{"formula": "C1 N3 Nb1 Ti3", "sg": "R3m, #160", "xc": "linear response in PBEsol", "λep": 0.66}
{"formula": "RbNa₅As₂ (rubidium sodium arsenide)", "sg": "P4/mmm, #123", "case": "temperature: 300", "xc": "PET-OMAD, anharmonic (SCPH), static frequency at 300 K (on a structure that the potential relaxed and DFT didn't)", "static-limit frequency of the softest q = 0 optical phonon at room temperature from SCPH with a machine-learned force field [1/cm]": 24}
{"formula": "Rb₂As₃ (rubidium arsenide)", "sg": "Fmmm, #69", "xc": "r2SCAN", "mass per unit volume [g cm⁻³]": 3.67, "energy relative to competing phases [meV/atom]": -28, "atomisation energy per atom [eV/atom]": 2.57}
{"formula": "cubic In₂Ge₂O₇", "xc": "a calculation of effective masses (r²SCAN on HSE06's structure, without spin-orbit coupling)", "average hole effective mass (r2SCAN) [m₀]": 4.02, "m*_DOS,e [m₀]": 0.23, "smallest principal value of the conduction-band effective mass tensor [m₀]": 0.23, "maximum directional electron effective mass [m₀]": 0.23, "splitting between the lowest and next conduction bands at the conduction band minimum [eV]": 3.38, "m*_DOS,h [m₀]": 13.62}
{"formula": "AgSbTe2", "sg": "Fd-3m", "xc": "r²SCAN+rVV10", "cell volume per atom [Å^3/atom]": 27.8, "expt.": "AgSbTe2 (P4/mmm): volume = 27.91 Å³/atom (293 K, diffraction)"}
{"formula": "MnF₄ (manganese fluoride)", "sg": "P4₃32, #212", "xc": "r²SCAN+U", "cell volume per atom [Å^3/atom]": 16.4}
{"formula": "Se3 Si4", "sg": "R-3, #148", "xc": "r²SCAN+rVV10", "E_f [eV/atom]": -0.28}
{"formula": "Li4BeP2", "sg": "P-4m2", "xc": "HSE06", "theoretical band gap Eg [eV]": 1.93}
{"formula": "Li₃TaO₄ (lithium tantalum oxide)", "sg": "C2/m, #12", "xc": "DD-r²SCANH with spin-orbit coupling", "DD-r2SCANH minimum direct gap minus fundamental gap [eV]": 0.01}
{"formula": "HgZn3O4", "sg": "C2/c", "xc": "HSE06", "theoretical band gap Eg [eV]": 2.32}
{"formula": "Al1 Ba1 H1 Si1", "sg": "P3m1, #156", "xc": "AMSET without the carriers' screening of phonons (r²SCAN's bands fitted to HSE06's, with spin-orbit coupling)", "hole mobility at room temperature (AMSET) [cm²/(V s)]": 78, "peak thermoelectric power factor (PF) for holes calculated with AMSET at room temperature [μW/(cm K²)]": 12.5, "p-type Seebeck coefficient S (10¹⁹ cm⁻³, 300 K, AMSET) [μV K⁻¹]": 297, "AMSET electrical conductivity at room temperature for a hole concentration of 10¹⁹ cm⁻³ [S/cm]": 69, "dimensionless figure of merit at room temperature, optimized over hole concentration, for an assumed phonon thermal conductivity": 0.25, "AMSET-calculated p-type mobility at room temperature along the axis with the second-highest mobility [cm²/(V s)]": 95}
{"formula": "TiNbS₆ (titanium niobium sulfide)", "sg": "Pm, #6", "xc": "r2SCAN", "width of the spectral range with hyperbolic behavior [eV]": 0.76, "metric chroma (C*)": 8, "CIE L*": 59, "a*": 0.00, "b* component in CIE L*a*b* color space": -8, "minimum plasma energy over polarizations [eV]": 0.59}
{"formula": "SrTe₃ (strontium telluride)", "sg": "P-42₁m, #113", "xc": "r²SCAN+rVV10", "E_f [eV/atom]": -0.95}
{"formula": "SnTa₂O₆ (tin tantalum oxide)", "sg": "C2/c, #15", "xc": "HSE06", "theoretical band gap Eg [eV]": 3.06}
{"formula": "YPaO₄ (yttrium protactinium oxide)", "sg": "I4₁/amd, #141", "xc": "r2SCAN", "electronic part of the relative permittivity (εel)": 5.01, "lowest optical phonon frequency ω_opt(Γ) [1/cm]": 137, "ω_max(Γ) with LO–TO splitting [1/cm]": 664}
{"formula": "TlPb₂Ta₃O₁₀ (thallium lead tantalum oxide)", "sg": "P4/mmm, #123", "xc": "r2SCAN", "conduction-band effective mass [m₀]": 0.46}